First-principles data

trigonal F1 O1 Y1 (P3̄m1) by HSE06+D3 -> energy of formation -4.10 eV/atom; vs measured: F1 O1 Y1 (R-3m): formation enthalpy = -1235 kJ/mol, or -4.266 eV/atom (powder, 298 K, oxide melt drop solution calorimetry)
Sb (Pm-3m) by GGA-PBE -> density 6.73 g/cm³, energy above competing phases 53 meV/atom, cohesive energy 2.64 eV/atom, states at Fermi level 0.52 per eV per atom; vs measured: Sb (R-3m): cohesive energy = 264 kJ/mol (0 K); Sb (hexagonal, R-3m): density = 6.69 g/cm³ (293 K)
monoclinic Br4 Cd1 Tl2 (P2₁) by r²SCAN+rVV10 -> shear modulus 5 GPa, Young's modulus 13 GPa
orthorhombic As1 Be1 Ga1 Te1 (Pmn2₁) by r²SCAN -> energy of formation -0.45 eV/atom
trigonal Cd1 Li2 Lu2 Te5 (P3m1) by HSE06 -> volume 29.3 Å³/atom
orthorhombic Cu5 Li1 Si2 (Pmm2) by r²SCAN -> theoretical band gap 0.00 eV
orthorhombic Br3 Cl1 U1 (Imm2) by r²SCAN+rVV10 -> volume 29.6 Å³/atom
BaSr3Sb2O (I4mm) by r²SCAN -> density 4.88 g/cm³, cohesive energy 4.04 eV/atom
Ti3Ni4Sb4 (I-42m) by r²SCAN -> volume 18.2 Å³/atom
tetragonal Cl5 Ge2 K1 (I4/mcm) by r²SCAN+rVV10 -> volume 25.4 Å³/atom
orthorhombic Mn3 Pt1 Zn1 (P2₁2₁2₁) by r²SCAN -> net moment 0.00 μB/atom
hexagonal Cr1 Mn1 P1 (P6̄2m) by r²SCAN -> density 5.83 g/cm³, energy above competing phases -8 meV/atom, cohesive energy 3.85 eV/atom, states at Fermi level 0.61 per eV per atom
orthorhombic B4 Mg1 Ni2 Ti3 (Pmmm) by r²SCAN -> net moment 0.00 μB/atom
hexagonal C2 Hf3 Pb1 (P6₃/mmc) by r²SCAN -> shear modulus 105 GPa, Young's modulus 259 GPa
rhombohedral As2 Ca1 Ga2 (R3̄m) by r²SCAN+rVV10 -> density 4.83 g/cm³, energy above competing phases -22 meV/atom, cohesive energy 3.65 eV/atom; vs measured: As2 Ca1 Ga2 (trigonal): density = 4.793 g/cm³ (200 K, calculated from X-ray cell)
orthorhombic F1 Fe1 O1 (Pca2₁), transition: Néel by r²SCAN+rVV10 fit to orders -> Curie-Weiss temperature by the fit to orders -1886 K, magnon bandwidth by the fit to orders 135 meV, magnon speed by the fit to orders 37.5 km/s
Ni2Mn3O8 (R-3m) by r²SCAN -> density 4.97 g/cm³, energy above competing phases 70 meV/atom, cohesive energy 4.95 eV/atom
tetragonal Al1 As2 Au1 K2 (P4₂/m) by HSE06 -> theoretical least direct gap 2.25 eV
trigonal Al2 Be2 C3 Mg1 (P3̄m1) by r²SCAN -> net moment 0.00 μB/atom
tetragonal Hf2 Rh1 (I4/mcm) by GGA-PBE -> volume 19.7 Å³/atom
tetragonal I1 Tl1 (I4/m) by r²SCAN+rVV10 -> energy of formation -0.61 eV/atom; vs measured: I1 Tl1 (Cmcm): formation enthalpy = -29.7 kcal/mol (298 K)
Ar4CsKSe (P-6m2) by r²SCAN -> volume 36.5 Å³/atom
orthorhombic Cr2 O8 V1 W1 (Immm) by r²SCAN+U -> largest atomic moment 2.40 μB, magnetisation 0.66 T, lead of parallel spins over the best other order 3.3 meV per magnetic atom
tetragonal Br2 Cl1 Rb1 (P4/mmm) by HSE06 -> theoretical band gap 2.91 eV
LuNi2Sn2 (P21/m) by r²SCAN -> density 9.42 g/cm³, energy above competing phases 73 meV/atom, cohesive energy 4.44 eV/atom, states at Fermi level 0.47 per eV per atom
cubic Co3 Sn4 Ta4 (P4̄3m), no spin by r²SCAN -> volume 18.4 Å³/atom
monoclinic Cl2 F3 W1 (Cm) by r²SCAN+U+rVV10 -> largest atomic moment 0.42 μB, magnetisation 0.00 T, lead of parallel spins over the best other order -18 meV per magnetic atom
Sr3PCl3 (Pm-3m) by PBEsol's harmonic phonons, and in part a learned potential's expansion of a structure that it relaxed and DFT didn't -> zero-point shift of the gap -100 meV, shift of the gap at 300 K from the static crystal's -116 meV, change of the gap with temperature near 300 K -0.159 meV/K
monoclinic Al1 I6 V1 (C2/m) by r²SCAN+rVV10 -> volume 38.3 Å³/atom
Pb3InTe4 (Fm-3m) by r²SCAN+rVV10 -> shear modulus 23 GPa, Young's modulus 58 GPa
Ni2PSe (P-6m2) by GGA-PBE -> net moment 0.00 μB/atom
arsenopyrite-type RhP₂ (P2₁/c) by r²SCAN -> volume 15.1 Å³/atom